Computed values

Within r²SCAN, Rb$_2$NbO$_3$(OH) (P1) is found to have a mass per unit volume of 4.34 g/cm3, a decomposition energy ΔE$_d$ (compound minus competing phases) of 17 meV per atom and a cohesive energy (E$_{coh}$) of 4.93 eV atom⁻¹.
Within r2SCAN+rVV10, CsAuSe$_2$ (P4/mbm) is found to have a cell volume per atom of 31.6 Å^3/atom.
CsGaTe2 (C2/c) was studied in r2SCAN+rVV10, where its mass per unit volume equals 4.79 g/cm3, its decomposition energy ΔE$_d$ (compound minus competing phases) equals 30 meV per atom and its cohesive energy (E$_{coh}$) equals 3.07 eV atom⁻¹.
Sn$_2$TaS$_2$ (R$\bar{3}$m) was studied in r²SCAN, where its root-mean-square band velocity at E$_F$ equals 7.54 10⁵ m/s and its mean in-plane plasma energy ħω_p from r²SCAN equals 6.15 eV.
CuAuSe$_4$ (P2$_1$/m) was studied in r²SCAN, where its net magnetic moment μ equals 0.00 μB per atom.
Tl$_3$BO$_3$ (P6$_3$/m) was studied in optB86b-vdW, where its mass per unit volume equals 7.97 g/cm3 and its decomposition energy ΔE$_d$ (compound minus competing phases) equals -34 meV per atom.
Within r²SCAN, TlPb$_2$SbS$_4$ (Cm) is found to have a largest principal effective mass of holes of 1.42 m0, a valence-band DOS effective mass of 1.25 m0, an energy separation to the next band at the valence band maximum of 0.62 eV, a minimum splitting between the top two valence bands near the VBM of 0.51 eV and a highest conduction- or valence-band effective mass m* in any direction of 1.42 m0.
K2HgTiO4 (Amm2) was studied in r²SCAN, where its static dielectric constant equals 15.2.
AuInS2 (P63/mmc) (temperature: 300) was studied in Boltzmann equation in PET-MAD (on a structure that the potential relaxed and DFT didn't), where its average lattice thermal conductivity at 300 K from the Boltzmann transport equation with a machine-learned potential equals 6.00 W/m·K, its largest principal value of the lattice thermal conductivity tensor at 300 K (machine learning interatomic potential, phonon BTE) equals 8.70 W/m·K, its smallest principal value of the MLIP-based BTE lattice thermal conductivity tensor at 300 K equals 4.70 W/m·K, its κ$_L$ anisotropy (max/min) at 300 K from the phonon BTE with an ML potential equals 1.87, its isotropic average of κ$_l$ at 300 K in the absence of isotopic disorder (MLFF-based Boltzmann transport calculation) equals 6.00 W/m·K and its average phonon broadening relative to mode frequency at 300 K from the BTE with a machine-learning force field equals 2.0 %.
LiTi$_6$Nb$_3$O$_{20}$ (Cmm2) was studied in r²SCAN, where its ΔH$_f$ equals -3.11 eV atom⁻¹.
Within r²SCAN, Ba$_6$P$_2$NCl$_3$ (C2/m) is found to have a net magnetic moment μ of 0.00 μB per atom.
Within r²SCAN, PbBOF$_3$ (P2$_1$) is found to have a cell volume per atom of 11.7 Å^3/atom.
Li$_2$ZnGeO$_4$ (Pmn2$_1$) was studied in r²SCAN, where its mass per unit volume equals 4.19 g/cm3, its decomposition energy ΔE$_d$ (compound minus competing phases) equals -34 meV per atom and its cohesive energy (E$_{coh}$) equals 4.53 eV atom⁻¹.
BaSn$_2$P$_2$ (R$\bar{3}$m) was studied in r2SCAN with spin-orbit coupling, where its band gap calculated with r2SCAN including spin-orbit coupling equals 0.08 eV and its non-trivial energy gap calculated with r2SCAN equals 0.00 eV.
Rb3(PF6)2I (R-3c) was studied in r2SCAN+rVV10, where its calculated band gap E$_g$ equals 4.82 eV.
Cs$_2$AgRhF$_6$ (Fm$\bar{3}$m) was studied in r2SCAN+rVV10, where its mass per unit volume equals 5.81 g/cm3, its decomposition energy ΔE$_d$ (compound minus competing phases) equals -49 meV per atom and its cohesive energy (E$_{coh}$) equals 3.90 eV atom⁻¹.
NaBiCl$_4$ (P$\bar{1}$) was studied in r²SCAN, where its static dielectric constant equals 23.2.
CuPSe$_3$ (R$\bar{3}$) was studied in r²SCAN, where its cell volume per atom equals 22.9 Å^3/atom.
Experimentally, Ta2O5 (Amm2) has a band gap of 4.0 eV (powder, diffuse reflectance). B-Ta$_2$O$_5$ was studied in HSE06, where its calculated band gap E$_g$ equals 4.77 eV.
Within r2SCAN+rVV10, NaSbP2Se6 (P21) is found to have a cell volume per atom of 25.5 Å^3/atom.
Within a calculation of effective masses (r2SCAN on HSE06's structure, without spin-orbit coupling), CdSiO$_3$ (R$\bar{3}$) is found to have an effective hole mass m$_h$* along the direction of smallest mass of 2.40 m0, a largest principal effective mass of holes of 2.50 m0, an energy separation to the next band at the valence band maximum of 0.45 eV, a smallest splitting between the lowest and next conduction bands near the conduction band minimum of 4.28 eV and a minimum splitting between the top two valence bands near the VBM of 0.00 eV.
KBaInAs2 (Cmc21) was studied in HSE06, where its calculated band gap E$_g$ equals 0.59 eV.
Er$_2$CBi (P6$_3$/mmc) was studied in r²SCAN (remark: 4f moments left out), where its net magnetic moment μ equals 0.00 μB per atom.
YZrGe$_2$ (Amm2) was studied in PBE, from the Fermi surface, where its directionally averaged Drude plasma energy equals 3.28 eV.
Within r²SCAN, CoCu2SiS4 (I-42m, No. 121) is found to have a largest local moment of 2.28 Bohr magnetons, a magnetic polarization J of 0.00 T and a min(E$_{non}$-FM) − E$_{FM}$ of -26 meV per magnetic atom.
Within r²SCAN, KNbMoO$_6$ (Cc) is found to have a static dielectric constant of 37.9.
Measurements on ZrSiO4 (I41/amd) find a highest zone-centre phonon of 1008 cm⁻¹ (zircon, tetragonal, Raman spectroscopy). Within r²SCAN, ZrSiO4 (I41/amd) is found to have an ω$_{max}$(Γ) without LO-TO splitting of 1011 cm⁻¹, a wavenumber of the most intense Raman band in the 700–1400 cm⁻¹ region of 1011 cm⁻¹, a Raman scattering efficiency of the strongest peak in the 700–1400 cm⁻¹ range of 101.4 10⁻⁹ per cm and steradian, a total Raman scattering efficiency in the 700–1400 cm⁻¹ range (excluding LO modes) of 111.1 10⁻⁹ per cm and steradian and a fraction of the full spectrum's integrated Raman intensity due to the strongest line from 700 to 1400 cm⁻¹ of 33 %.
In the lab, Ag2Se (P212121) shows a volume of 19.80 Å³/atom (diffraction). Ag$_2$Se (Cmcm) was studied in HSE06, where its cell volume per atom equals 24.5 Å^3/atom.
Pt$_3$Ga$_2$Al$_3$Si (Imm2) was studied in PBEsol, where its cell volume per atom equals 16.8 Å^3/atom.
LiPb$_2$ (I4$_1$/amd) was studied in r2SCAN, for the best-conducting or the mean polarisation, where its lowest plasmon energy (best-conducting or mean polarization) equals 12.31 eV.
LiCa3SiCl3 (Pm-3m) was studied in r2SCAN+rVV10, where its net magnetic moment μ equals 0.00 μB per atom.
BaCaOsH6 (F-43m) was studied in r²SCAN, where its static dielectric constant equals 13.7.